DFT results

Crystal  Symmetry  System  expt.  Theory  Result
Sn3SeS5  P3m1, #156  +0.75% biaxial strain parallel to (0001)  -  r2SCAN+D3(BJ)  lattice parameter a 3.715 Å; c lattice constant 17.89 Å; D_calc 4.626 g/cm³; nearest-neighbor distance averaged over all atoms 2.596 Å; minimum distance from Se to its nearest neighbors 2.677 Å; longest Se–neighbour distance in the first coordination sphere 2.677 Å
Cd3S2Se  Immm, #71  under an applied pressure of 1.5 GPa  -  hybrid DFT (HSE06)  lattice parameter a 3.884 Å; b lattice parameter 5.504 Å; c lattice constant 11.66 Å; D_calc 6.398 g/cm³; nearest-neighbor distance averaged over all atoms 2.708 Å; minimum distance from Cd to its nearest neighbors 2.688 Å
Y2CF2  P-3m1, #164  -  a = 3.665, c = 6.297 Å (300 K, powder XRD)  DFT (r2SCAN)  lattice parameter a 3.664 Å; c lattice constant 6.322 Å; D_calc 5.146 g/cm³; nearest-neighbor distance averaged over all atoms 2.408 Å
AlGa2N3  Imm2, #44  +2% biaxial strain parallel to (001)  -  DFT (r2SCAN)  lattice parameter a 3.217 Å; b lattice parameter 9.652 Å; c lattice constant 4.357 Å; D_calc 5.118 g/cm³; nearest-neighbor distance averaged over all atoms 1.919 Å; minimum distance from Al to its nearest neighbors 1.895 Å
lanthanum monochloride  C2/m, #12  -  -  rVV10  lattice parameter a 7.021 Å; b lattice parameter 4.056 Å; D_calc 4.370 g/cm³; nearest-neighbor distance averaged over all atoms 2.940 Å; mean interatomic distance between lanthanum and its 3 nearest neighbouring atoms 2.941 Å
Al3In4P6Sb  Cm, #8  -  -  hybrid DFT (HSE06)  lattice parameter a 13.55 Å; b lattice parameter 4.109 Å; c lattice constant 12.34 Å; D_calc 4.119 g/cm³; nearest-neighbor distance averaged over all atoms 2.442 Å; interaxial angle β in the conventional cell 95.95 deg
Al2GaN3  P-3m1, #164  under an applied pressure of 12 GPa  -  DFT (r2SCAN)  lattice parameter a 2.859 Å; c lattice constant 7.010 Å; D_calc 5.546 g/cm³; nearest-neighbor distance averaged over all atoms 2.011 Å; minimum distance from N to its nearest neighbors 1.999 Å; longest N–neighbour distance in the first coordination sphere 2.060 Å
Mn2Ge  P6_3/mmc, #194  -1% biaxial strain parallel to (0001)  -  DFT (r2SCAN)  lattice parameter a 4.203 Å; c lattice constant 5.296 Å; D_calc 7.480 g/cm³; nearest-neighbor distance averaged over all atoms 2.501 Å; minimum distance from Ge to its nearest neighbors 2.427 Å; longest Ge–neighbour distance in the first coordination sphere 2.764 Å
Ta2BaF6  P-31m, #162  -  -  hybrid DFT (HSE06)  lattice parameter a 4.751 Å; c lattice constant 6.892 Å; D_calc 7.557 g/cm³; nearest-neighbor distance averaged over all atoms 2.240 Å; mean interatomic distance between tantalum and its 6 nearest neighbouring atoms 2.199 Å
Mg3RbKGeP4  P2, #3  under uniaxial strain of +2.4% in the [001] direction  -  hybrid DFT (HSE06)  lattice parameter a 5.971 Å; b lattice parameter 5.976 Å; c lattice constant 7.839 Å; D_calc 2.543 g/cm³; nearest-neighbor distance averaged over all atoms 2.679 Å; minimum distance from P to its nearest neighbors 2.399 Å
Al4InP3As2  R3m, #160  -  -  DFT (r2SCAN)  lattice parameter a 3.990 Å; c lattice constant 48.88 Å; D_calc 3.441 g/cm³; nearest-neighbor distance averaged over all atoms 2.402 Å; minimum distance from In to its nearest neighbors 2.498 Å; longest In–neighbour distance in the first coordination sphere 2.630 Å
Zn6CuMn  P4/mmm, #123  -  -  DFT (r2SCAN)  lattice parameter a 3.961 Å; c lattice constant 6.894 Å; D_calc 7.843 g/cm³; nearest-neighbor distance averaged over all atoms 2.609 Å; minimum distance from Zn to its nearest neighbors 2.592 Å; longest Zn–neighbour distance in the first coordination sphere 2.801 Å